First-principles data

## RuCa4O6 in R-3c
DFT (r2SCAN) results
formation energy: -2.7 eV/atom

## Rb5Mn2O8(O2)2 in P21/m
DFT (r2SCAN) results
volume: 21 Å³/atom

## Ni7Nb2 in C2/m
DFT (r2SCAN) results
density: 9.26 g/cm³
energy above competing phases: 29 meV/atom
cohesive energy: 5.27 eV/atom
states at Fermi level: 0.66 per eV per atom

## AlZr4C2(10-11) in P6_3/mmc
DFT (r2SCAN) results
surface energy: 1.9 J/m2

## InBrCl2 in C2/c
r2SCAN+rVV10 results
theoretical band gap: 3.5 eV

## Nb4La11TlO28 in P1
hybrid DFT (HSE06) results
formation energy: -3.2 eV/atom

## Ge9O17 in P21
hybrid DFT (HSE06) results
theoretical band gap: 2.5 eV

## Mo6VS8(100) in P1
RPBE results
adsorption energy of C by RPBE: 3.16 eV
adsorption energy of O by RPBE: -0.27 eV
adsorption energy of C less that of O by RPBE: 3.43 eV

## Pt2UBa in Pmmn, H_i
DFT (r2SCAN) results
binding energy of one added H atom: 0.52 eV
volume that one added H atom takes up: 17.4 Å³
change of the cell's net moment with one H atom added: 0.00 μB

## ZnSr2O2Cl2(001) in I4/mmm
DFT (r2SCAN) results
semilocal ionisation energy: 4.49 eV
semilocal electron affinity: 2.14 eV

## Sn2RhSr4O10 in P2_1/c
DFT (r2SCAN) results
bulk modulus: 145 GPa

## Nb2Sr5O10 in C2
hybrid DFT (HSE06) results
theoretical least direct gap: 4.12 eV

## Ti6Na3O14 in Pm
DFT (r2SCAN) results
remark: the magnetic order is undecided
largest atomic moment: 0.66 μB
magnetisation: 0.04 T
lead of parallel spins over the best other order: -0.1 meV per magnetic atom

## GeSiB5 in Cm
DD-RSH-CAM with spin-orbit coupling results
theoretical band gap: 2.0 eV

## IrCsAs2Se6 in C2/m
DFT (r2SCAN) results
distance from the electrons' edge to the other spin's: 0.00 eV
electrons' distance to the next band at their edge: 0.57 eV
holes' least distance to the next band, among the states near their edge: 0.08 eV
hole mass in the lightest direction: 0.89 mₑ
hole mass in the heaviest direction: 1.52 mₑ
distance from the holes' edge to the other spin's: 0.00 eV

## HfNb3C3 in I4132
DFT (r2SCAN) results
formation energy: -0.7 eV/atom

## Ti7C6 in P-1
DFT (r2SCAN) results
theoretical band gap: 0.0 eV

## BiK3Se3 in P2_13
r2SCAN+rVV10 results
net magnetic moment: 0.0 μB/atom

## cubic SrTiO3 in Pm-3m
r2SCAN+U+rVV10 results
formation energy: -3.5 eV/atom
experiment: formation enthalpy = -1671 kJ/mol (298 K, Kubaschewski's thermochemical tables)

## CaSiF6 in P6_3/m
hybrid DFT (HSE06) results
theoretical band gap: 9.9 eV

## Mo2HgCaO8(123) in I-4
DFT (r2SCAN) results
surface energy: 0.6 J/m2

## Rh2InGa in Fm-3m, (210) surface
r2SCAN+rVV10 results
work function: 4.5 eV

## β-BiKSe2(10-14)
HSE06, as a correction to r2SCAN+rVV10 results
ionisation energy by HSE06 at the most stable face: 5.08 eV
electron affinity by HSE06: 3.32 eV

## RbGeI2Cl in Cm
G0W0 with spin-orbit coupling results
theoretical band gap: 1.3 eV

## ZnBe2N2 in R-3m
hybrid DFT (HSE06) results
theoretical band gap: 1.7 eV

## Cu2AgLiI4 in I-42m
DFT (r2SCAN) results
net magnetic moment: 0.0 μB/atom

## Ga2LiNaTe4(101) in I-4, against: water
HSE06, as a correction to r2SCAN+rVV10 results
remark: from the mean of two faces 0.6 eV apart
ionisation energy by HSE06: 5.71 eV
electron affinity by HSE06: 3.25 eV

## 2H-TaS2 in P6_3/mmc
r2SCAN+rVV10 results
largest atomic moment: 0.32 μB
magnetisation: 0.00 T
lead of parallel spins over the best other order: -30 meV per magnetic atom

## CrIn2Te4 in C2
DFT (r2SCAN) results
shear modulus: 12 GPa
Young's modulus: 30 GPa

## Rb2MgMn2ZnAs4 in C222
the study of a magnetic slab (r2SCAN) results
rise of the most magnetic element's moment at the face: 0.00 μB

## Y2Zr7P10 in C2/m
DFT (r2SCAN) results
bulk modulus: 111 GPa

## Zn2PCl in Pna2_1, Li_Zn
derived from HSE06, and from the study of a defect (r2SCAN, against HSE06's band edges) results
distance of the dopant's acceptor level from the nearer band edge: 1.17 eV